First-principles data

Q: What does MACE-MPA-0+D3(BJ) (machine-learned potential) give for the point defect N$_{i}^{0}$ in trigermanium tetranitride (I$\bar{4}$3d, No. 220) (supercell of 28 atoms, under germanium-rich conditions)?
A: The formation energy is 3.56 eV.

Task: estimate the optB88-vdW result for a neutral Cu interstitial in GeBi2Te4 (R-3m) (28-atom cell, from the pure elements) (remark: doubtful: it includes the strain energy of another functional's geometry).
Answer: formation energy 1.10 eV

Task: estimate the MEAM (force field) result for the MnFe$_{2}$(001) surface (Fmmm, No. 69) (film thickness 18.1 Å).
Answer: surface energy 2.31 J/m²

Q: What does MACE-MPA-0 (machine-learned potential) give for HfTaSi (Fmmm, No. 69)?
A: The bulk modulus is 179 GPa.

Task: estimate the optB88-vdW result for a sheet of InGaSe2 (P63mc) (2 layers) (remark: doubtful).
Answer: electron affinity 4.60 eV

Task: estimate the DFT-PBEsol result for InGa$_{3}$N$_{4}$ (Cm, No. 8).
Answer: computed band gap 0.97 eV
In the lab, InGa3N4 (alloy, P63mc) shows a band gap of 2.55 eV (film, 105 nm, 295 K, optical transmission).

Q: What does PET-OMat-S (machine-learned potential) give for Hf$_{4}$ZrN$_{5}$ (I4/mmm, No. 139)?
A: The formation energy is -1.81 eV per atom.

Task: estimate the PBE+D3(BJ) result for In substituting for Nb (site 1 of 2) in monoclinic NbTe2 (C2/m) (1 in 9).
Answer: substitution energy 2.60 eV

Task: estimate the DFT-PBE result for Sn2GeSi7 (Cm).
Answer: lattice constant a 20.96 Å, lattice constant b 4.043 Å, lattice constant c 5.737 Å and β of the conventional cell 105.8 °

Q: What does revPBE give for the point defect V$_{O}^{0}$ (next to 1 Ti) in orthorhombic barium metatitanate (30 atoms/cell) (remark: doubtful: the moment doesn't fit the electron count, so bands are partly filled on this k-mesh)?
A: The net spin moment of the cell is 1.429 μB and the largest spin moment on one atom is 0.300 μB.

Q: What does DFT-PBE give for the point defect V$_{Ni}^{0}$ in PtNiSi$_{2}$ (Pmn2$_{1}$, No. 31) (32-atom cell, μ$_{i}$ = μ$_{i}$(pure element))?
A: The formation energy is 1.78 eV.

Q: What does RPBE give for the (001) surface of α-cristobalite SiO2 (P41212) (7.1 Å film) (remark: doubtful: it includes the strain energy of another functional's geometry)?
A: The surface energy is 1.81 J/m².
When SiO2 (phase not stated) is measured, the mean surface energy is 0.307 J/m² (silica).

Task: estimate the DFT-PBE result for the point defect K$_{Na}$ in NaLiTa$_{2}$O$_{6}$ (R3, No. 146) (1 in every 4 substituted).
Answer: lattice constant a 5.456 Å, lattice constant c 13.93 Å, mean distance from the doped site to its 6 nearest neighbours 2.633 Å and change in volume per atom 2.416 %

Task: estimate the DFT-PBE result for Hf2TiCN2 (Imm2).
Answer: lattice constant a 3.178 Å, lattice constant b 4.510 Å, lattice constant c 9.529 Å, density 10.82 g/cm³, mean distance to the nearest neighbour 2.218 Å and shortest distance between two atoms 2.173 Å

Q: What does revPBE give for the point defect V$_{Ir}^{0}$ in TiIrO$_{4}$ (Cmmm, No. 65) (24-atom cell, μ$_{i}$ = μ$_{i}$(pure element)) (remark: doubtful: it includes the strain energy of another functional's geometry)?
A: The formation energy is 2.79 eV.

Task: estimate the DFT (LDA) result for the (0001) surface of hcp Pd (P63/mmc) (9.1 Å film).
Answer: density of states within about 0.2 eV of the Fermi level 2.258 states/eV per atom

Q: What does PBE+D3 give for the B1 zinc monoxide(001) surface (film thickness 13.0 Å)?
A: The electron affinity is 4.50 eV.
In the lab, ZnO (wurtzite, P63mc) shows an electron affinity of 4.35 eV.

Task: estimate the DFT-PBE result for the Al$_{2}$AsSb(11$\bar{2}$0) surface (R3m, No. 160) (film thickness 6.3 Å) (remark: doubtful: the gap is so narrow that the bands may be crossed or inverted).
Answer: computed band gap 0.11 eV

Task: estimate the MACE-MPA-0 (machine-learned potential) result for HfMoN$_{2}$ (P$\bar{6}$, No. 174).
Answer: volume 11.6 Å³ per atom

Task: estimate the DFT-r2SCAN result for O substituting for N (next to 3 Hf, 2 Ti and 1 Zr) in Hf2ZrTiN4 (P2/m) (12.5% O).
Answer: density of states within about 0.4 eV of the Fermi level 0.311 states/eV per atom

Task: estimate the DFT-PBEsol result for the point defect Mo$_{W}^{0}$ in TaWMo$_{2}$N$_{4}$ (P3m1, No. 156) (32 atoms/cell).
Answer: density of states within about 0.4 eV of the Fermi level 0.320 states/eV per atom

Q: What does AM05 give for the (010) surface of orthorhombic PtSi (Pnma) (5.5 Å film)?
A: The density of states within about 0.2 eV of the Fermi level is 0.393 states/eV per atom.

Task: estimate the DFT-PBE result for Nb$_{3}$Co$_{3}$Ge$_{2}$Si (P$\bar{6}$2m, No. 189).
Answer: magnetic moment 0.17 μB per atom

Q: What does DFT-PBE give for Cu$_{2}$Al$_{3}$ (P$\bar{3}$m1, No. 164)?
A: The volume is 15.1 Å³ per atom.